DFT results

Calculations on ordered K0.5Li0.5Te0.25Se0.75 (P3m1) (P = 0.5 GPa) with WC yield a directional harmonic mean hole mass ⟨1/mh*⟩⁻¹ of 1.016 m₀. With WC, we obtain for HfWC2 (R-3m) a density of states within about 0.2 eV of the Fermi energy of 0.279 states/eV per atom and an avg. Fermi velocity vF of 6.149 10⁵ m/s. With r2SCAN+D3(BJ), we obtain for HgPbO3 (R32) (remark: doubtful) a density of states within about 0.2 eV of the Fermi energy of 0.092 states/eV per atom. Calculations on ordered Hf0.5Ti0.5Ge (Pmma) (biaxially strained by +1% in the (001) plane) with PET-OMAD-S (machine-learned potential) yield an atomic volume of 17.1 A^3/atom. Calculations on ZrCoBi (F-43m) (-0.5% uniaxial strain along [001]) with PBEsol yield an energy relative to the unstrained structure of 0.364 meV per atom and an axial stress under uniaxial loading (tensile positive) of -1.176 GPa. Calculations on Y3Sc2GaN6 (P3m1) with PET-OMat-S (machine-learned potential) yield an E_f of -1.49 eV per atom. With r2SCAN, we obtain for bcc iron a Debye temperature ΘD from the average sound velocity of 425.5 K. As measured, it has a Debye temperature of 453 K (calorimetric, fitted to heat capacity curve). Calculations on V4CN3 (P3m1) (under uniaxial strain of -0.75% in the [11-20] direction) with MACE-MPA-0 (machine-learned potential) (remark: doubtful: it relaxed to a cell whose proportions differ from the given one's by over 8%) yield an energy relative to the unstrained structure of 0.102 meV per atom and an axial stress under uniaxial loading (tensile positive) of -0.426 GPa. Calculations on ZrSi4C3Ge2 (P3m1) with vdW-DF-cx yield a theoretical energy gap of 0.00 eV. With MACE-MPA-0 (machine-learned potential), we obtain for Ba2LaNbO6 (P4/mmm) an atomic volume of 17.1 A^3/atom. Experimentally, Ba2LaNbO6 (C2/m) has a volume of 15.61 Å³/atom (300 K, diffraction). With PBE+D3(BJ), we obtain for ordered W0.25Mo0.75S2 (P-6m2) ((0001) biaxial strain, ε∥ = +2%, ε⊥ = 0) a theoretical minimum direct band gap of 1.355 eV. With PBEsol, we obtain for CaZrFe4 (F-43m) a cell parameter a of 7.003 angstrom, a density of 6.859 g/cm³ and an average nearest-neighbor distance of 2.613 angstrom. With LDA, we obtain for ordered TiS0.5SeTe0.5 (P3m1) (biaxially strained by +3% in the (0001) plane) a theoretical energy gap of 0.00 eV. With PBEsol, we obtain for RuMo7 (P2/m) a density of states within about 0.2 eV of the Fermi energy of 0.907 states/eV per atom. Calculations on ZrCo6Ge4Si2 (P-6m2) with r2SCAN yield a density of 8.075 g/cm³, an average nearest-neighbor distance of 2.395 angstrom, a cell parameter a of 4.978 angstrom, a c-axis lattice parameter of 7.586 angstrom and an average Zr-site bond length (20 nearest neighbors) of 2.998 angstrom. Calculations on NiCu2Zn (P4/mmm) (under uniaxial strain of +3% in the [001] direction) with PBE yield an atomic volume of 12.1 A^3/atom. As measured, unstrained NiCu2Zn (P4/mmm) has a volume of 12.01 Å³/atom (diffraction).